Simulation summary

Ni2TeSe (P-6m2) (with the lattice vectors of Cu2TeSe) was studied in HSEsol+SOC, where its computed energy band gap equals 0.00 eV. Sc2InN3 (P-3m1) was studied in DFT-LDA, where its computed energy band gap equals 0.93 eV. Within DFT (PBEsol), Ir2Pd (I4/mmm) (-1% uniaxial strain along [001]) is found to have a computed energy band gap of 0.00 eV. When PtO2 (P-3m1) is measured, the band gap is 1.8 eV (nanostructure, quoted from Jin et al.). α-PtO2 (P-3m1) (under biaxial strain of +1.2% in the (0001) plane) was studied in PBE0@PBE, where its computed energy band gap equals 3.40 eV. LiAg3O2 (Pn-3m) (with the lattice vectors of Na3LiO2) was studied in DFT-LDA, where its computed energy band gap equals 0.00 eV. Within LDA (VWN), RuNiGeSi (P4mm) is found to have a computed energy band gap of 0.00 eV. Within DFT (PBE), K3Cl2Br (P-3m1) (under biaxial strain of -2% in the (0001) plane) is found to have a computed energy band gap of 4.51 eV. In the lab, Al0.5In0.5N (alloy, wurtzite, P63mc) shows an optical gap of 2.56 eV (film, sputtered on sapphire, degenerate n-type 10^20-10^21 cm-3, Burstein-Moss shifted). Within LAK, InAlN2 (P3m1) is found to have a computed energy band gap of 1.32 eV.